Computed values

PBE+U run on NaFe2Ge3O9 in P-1, no. 2 finished: volume = 13.0 Å³ per atom
PET-MAD-S 1.6 (machine-learned potential) run on ZnCdGa4Se8 in C2, no. 5 finished: volume = 25.2 Å³ per atom
rev-vdW-DF2 run on WMoSe4 in P-6m2, +2% biaxial strain in the (0001) plane finished: volume = 21.2 Å³ per atom
PBEsol run on nickel monosilicide in Pmmn, no. 59, at 4 GPa finished: volume = 11.0 Å³ per atom [experiment: NiSi (Pnma) at ambient pressure: volume = 12.09 Å³/atom (diffraction)]
MACE-MPA-0 (machine-learned potential) run on cubic Laves phase dysprosium dialuminide (remark: not the ground state) finished: volume = 20.4 Å³ per atom
PBE run on BaAl2HfO6 in R32, no. 155 finished: volume = 11.2 Å³ per atom
PBEsol run on Mn5Si3 in P63/mcm, no. 193, +3% biaxial strain in the (0001) plane finished: volume = 11.3 Å³ per atom [experiment: unstrained Mn5Si3 (P63/mcm): volume = 12.44 Å³/atom (diffraction)]
LDA run on RuPdNiSi6 in P3m1, no. 156 finished: volume = 14.3 Å³ per atom
PET-OMat-S (machine-learned potential) run on Cr3MnSe4 in P2/m (remark: not the ground state) finished: volume = 19.3 Å³ per atom
PW91 run on Al2Cu in Fm-3m, no. 225, at 20 GPa finished: volume = 13.9 Å³ per atom [experiment: Al2Cu (I4/mcm) at ambient pressure: volume = 14.96 Å³/atom (diffraction)]
PBEsol run on ScLaO3 in R3c, no. 161 finished: volume = 13.2 Å³ per atom [experiment: ScLaO3 (Pnma): volume = 13.31 Å³/atom (diffraction)]
PBE run on Sn2TeS in P4/mmm, no. 123 finished: volume = 29.2 Å³ per atom
SevenNet-0 (machine-learned potential) run on PbSi3C2Ge2 in Pm, no. 6, +2% uniaxial strain along [001] finished: volume = 17.2 Å³ per atom
PBEsol run on SnGeSiCO8 in Imm2, no. 44 finished: volume = 11.8 Å³ per atom
LDA run on Ga2NP in P3m1, no. 156, -1.5% biaxial strain in the (0001) plane finished: volume = 15.0 Å³ per atom
PBEsol run on AlCNi3 in Pm-3m finished: volume = 10.4 Å³ per atom
LAK run on In3Ga3AlSb7 in R3m, no. 160, -3% uniaxial strain along [0001] finished: volume = 33.1 Å³ per atom
r2SCAN run on AlB2-type titanium diboride finished: volume = 8.5 Å³ per atom [experiment: volume = 8.55 Å³/atom (diffraction)]
PBE+D3(BJ) run on tellurium in Pmma, no. 51 (remark: doubtful) finished: volume = 31.8 Å³ per atom [experiment: Te (P3121): volume = 34.00 Å³/atom (diffraction)]
MACE-MPA-0 (machine-learned potential) run on In4Al2Sb2PN3 in Pm, no. 6 finished: volume = 21.5 Å³ per atom
GFN1-xTB (tight binding) run on B6N5P in P-62m, no. 189 finished: volume = 9.9 Å³ per atom
PBE+D3 run on In3GaSbAs3 in Pm, -2.25% biaxial strain in the (001) plane finished: volume = 28.4 Å³ per atom
rigid-ion Morse (force field) run on MgCo5O6 in Cm, no. 8 finished: volume = 12.0 Å³ per atom
PBEsol run on InHgO in P4/mmm, no. 123 finished: volume = 18.9 Å³ per atom